Within RPBE, C15 HfW2 is found to have a density of electronic states g(E) within roughly 0.2 eV on either side of the Fermi level of 0.405 states/eV per atom.
VZrTi2N2 in Amm2 was studied in r2SCAN, where its enthalpy of formation equals -1.26 eV per atom.
antifluorite Na2Se (at 1 GPa) was studied in mBJ, where its electron effective mass m* equals 0.38 mₑ.
TiSiC2 in P-4m2 (-1% biaxial strain in the (110) plane) was studied in PBEsol, where its isotropic shear modulus μ (Hill approximation) equals 72.72 GPa, its modulus of elasticity (Hill average) equals 194.4 GPa, its energy difference ΔE with respect to the unstrained lattice equals 1.731 meV atom⁻¹, its mean biaxial stress (tension positive) equals -2.301 GPa and its νH equals 0.337.
When Li (Im-3m) is measured, the shear modulus is 4 GPa (298 K, Hill average of elastic constants measured by nanoindentation), the Young's modulus is 11.5 GPa (bcc), the C11 is 13.5 GPa (cubic, single crystal, 298 K, adiabatic), the C12 is 11.4 GPa (300 K) and the C44 is 8.8 GPa (A2, single crystal, 298 K, adiabatic). Within PBEsol, Li in Im-3m is found to have a density of electronic states g(E) within roughly 0.4 eV on either side of the Fermi level of 0.491 states/eV per atom, an isotropic shear modulus μ (Hill approximation) of 4.15 GPa, a modulus of elasticity (Hill average) of 11.34 GPa, a C11 of 14.80 GPa, a C12 of 13.54 GPa and a C44 of 11.02 GPa.
CuAu-ordered Ga0.5Al0.5As was studied in PBEsol (remark: without LO-TO splitting), where its highest Γ-point phonon frequency equals 367 cm^-1.
Experimentally, Al4C3 (R-3m) at ambient pressure has a bulk modulus of 233 GPa. Within PET-OMAD-S (machine-learned potential), rhombohedral Al4C3 (at 10 GPa) is found to have a bulk modulus B of 199 GPa.
As measured, MgB2 (P6/mmm) has a bulk modulus of 151 GPa (X-ray powder diffraction in diamond anvil cell). hexagonal MgB2 was studied in PET-OMAD-S (machine-learned potential), where its bulk modulus B equals 153 GPa.
In the lab, Li2CN2 (I4/mmm) shows a highest zone-centre phonon of 2035 cm⁻¹ (powder, diffuse-reflectance FTIR). Li2CN2 in I4/mmm was studied in PET-OMat-S (machine-learned potential) (remark: without LO-TO splitting), where its highest Γ-point phonon frequency equals 2042 cm^-1.
Experiment gives NbC (rocksalt, Fm-3m) at ambient pressure an electron–phonon coupling constant of 0.848 (single crystal, by McMillan's formula, resistivity and susceptibility with McMillan equation). Within PBEsol, rock salt NbC in Fm-3m (at 7.5 GPa) is found to have an electron-phonon mass enhancement parameter λ of 0.749 and an electron mean free path (EMFP) at room temperature of 4.592 nm.
Within PBE, Al3AsSb2 in I-4m2 (on the lattice of Al3PSb2) is found to have a calculated minimum vertical band gap of 0.958 eV.
Within LDA, KTlO2 in R-3m is found to have a volume per atom of 15.2 Å³ per atom.
Zr3Sn in Pm-3n (on the lattice of Nb3Sn) was studied in r2SCAN, where its average nearest-neighbour interatomic distance equals 2.729 Å and its mean distance between the zirconium site and the 14 closest atoms equals 3.081 Å.
magnesite (MgCO3) in R-3c (+1% biaxial strain in the (0001) plane) was studied in PBEsol, where its (0001) out-of-plane strain equals -0.789 %.
Experimentally, unstrained AlSb (F-43m) has a Poisson's ratio of 0.268 (isotropic average of measured elastic constants), a longitudinal speed of sound of 4.85 km/s (298 K), a transverse speed of sound of 2.84 km/s and a Debye temperature of 292 K. B3 AlSb (+0.75% uniaxial strain along [111]) was studied in PBEsol, where its νH equals 0.267, its longitudinal acoustic velocity (polycrystalline average) equals 4.659 km s⁻¹, its vt (polycrystal) equals 2.629 km s⁻¹ and its Debye characteristic temperature from elastic data equals 282.5 K.
Measurements on Cu3Al (phase not stated) find a formation enthalpy of -16.8 kcal/mol (298 K). Within MACE-MPA-0 (machine-learned potential), β1-Cu3Al in Fm-3m is found to have an enthalpy of formation of -0.18 eV per atom.